Calculated properties

| crystal | space group | system | measured | method | remark | result |
|---|---|---|---|---|---|---|
| selenium | P3₁21 | under -1% of biaxial strain in the (0001) plane | unstrained Se (hexagonal, P3121): a = 4.36 Å (298 K) | PBEsol | - | a-axis length 4.017 Å; unit-cell edge length c 5.172 Å |
| stishovite (silicon dioxide) | - | (001) slab, 8.1 Å film | bulk SiO2 (P42/mnm): optical gap 8.75 eV (single crystal, 290 K, optical absorption threshold) | HSE06@PBE | - | calculated bandgap 4.40 eV |
| GeBi₂Te₄ | - | antimony substitutional on tellurium (3-fold site) in a sheet, 1 in 16 | - | PBE | - | a-axis length 4.356 Å; geometric thickness (center to center of the outermost atoms) 11.14 Å; doped-site bond distance d_avg, averaged over the 3 nearest neighbours 3.012 Å; ΔA_atom/A_atom -0.377 % |
| HfZrP₂Cl₂ | Pm | 2D slab, 1 layer | - | PBE | doubtful | ionisation energy 6.81 eV |
| (010) PtPd₂Ni₃Si₃ surface | Amm2 | 15.7 Å film | - | MACE-MPA-0 (machine-learned potential) | - | E_surf 1.66 J/m² |
| CsRbSb2O6 | Fm-3m | - | - | PBEsol | - | vt (polycrystal) 3.852 km s⁻¹; Debye temperature (elastic) 528.9 K |
| CoCuAl | F4̄3m | palladium substitutional on copper, 1 in 8 | - | PBEsol | - | a-axis length 5.502 Å; doped-site bond distance d_avg, averaged over the 8 nearest neighbours 2.468 Å; lattice volume change on a per-atom basis 2.348 % |
| Hf₂TiN₂ | P2/m | - | - | LAK | - | density of electronic states g(E) within roughly 0.4 eV on either side of the Fermi level 0.332 states/eV per atom |
| (100) ZrNiSi₂ surface | Pmn2₁ | 5.8 Å film | - | PBE | - | average nearest-neighbor distance 2.453 Å; slab thickness between the outermost nuclei 4.162 Å; shortest interatomic distance 2.307 Å |
| Ti2NiSn | Ama2 | - | - | PBE | - | DOS(EF) 0.913 states/eV per atom |
| MoCrB2 | I41md | - | - | SevenNet-0 (machine-learned potential) | - | volume 9.4 A^3/atom |
| (100) YCu₂Ge₂ surface | I4/mmm | 8.0 Å film | - | PBE | - | density of electronic states g(E) within roughly 0.2 eV on either side of the Fermi level 0.489 states/eV per atom |